DFT (PBE) run on ζ-Fe2N-type W2C, under biaxial strain of -1.6% in the (001) plane finished: DOS near E_F (about ±0.4 eV) = 0.474 states/eV per atom, E_strained − E_unstrained = 12.60 meV/atom, average in-plane stress (tensile positive) = -10.12 GPa
PET-OMat-S (machine-learned potential) run on Au2LiH6 [P321] finished: B_0 = 49 GPa
SevenNet-0 (machine-learned potential) run on SnRuBa2O6 [Fm-3m] finished: mean atomic volume = 14 Å³/atom
WC run on ZnMg6Se7 [R-3m] finished: directional harmonic mean hole mass ⟨1/m_h*⟩⁻¹ = 0.683 mₑ
DFT-LDA run on PdMnOSe [Cm] finished: computed band gap E_g = 0.0 eV
SevenNet-0 (machine-learned potential) run on Sn2GaAuO6 [R3] finished: B_0 = 133 GPa
DFT (PBEsol) run on ordered Hg0.5Cd0.5S0.5Te0.5 [P3m1], [11-20] axis strained uniaxially by +0.75% (remark: without LO-TO splitting) finished: top zone-centre optical mode = 240 cm⁻¹
MACE-MPA-0 (machine-learned potential) run on Sn4Ni3 [C2/m], uniaxial [001] strain of -1.5%, laterally clamped finished: E_strained − E_unstrained = 2.200 meV/atom, stress along the uniaxial loading direction (positive for tension) = -2.641 GPa
r2SCAN meta-GGA run on In2AlSb2As [Imm2] finished: ΔE_f = -0.3 eV per atom
PET-MAD-S 1.6 (machine-learned potential) run on Ru2TaTi [P4/mmm], under biaxial strain of +1% in the (110) plane finished: mean atomic volume = 15 Å³/atom
PBE+D3(BJ) run on AsTaCl8 [P2] finished: computed band gap E_g = 2.3 eV
rVV10 run on ordered Sn0.5Ge0.5Bi2S4 [C2/m] finished: softest optical mode frequency at q = 0 (negative if unstable) = -58.27 cm⁻¹
DFT (PBE) run on ZnCd3Mg2Te6 [C222], uniaxial [100] strain of +1%, laterally clamped finished: m_e* = 0.10 mₑ
DFT-LDA run on Zr3Ti3Hg2 [R32], +1% biaxial strain in the (10-10) plane finished: DOS near E_F (about ±0.2 eV) = 0.732 states/eV per atom, E_strained − E_unstrained = 2.396 meV/atom, average in-plane stress (tensile positive) = 2.167 GPa
DFT-LDA run on C15 W2Zr, [111] axis strained uniaxially by +2.4% finished: mean atomic volume = 18 Å³/atom [experiment: unstrained W2Zr (Fd-3m): volume 18.40 Å³/atom (diffraction)]
SevenNet-0 (machine-learned potential) run on NbAlBa2O6 [Fm-3m] (remark: without LO-TO splitting) finished: top zone-centre optical mode = 727 cm⁻¹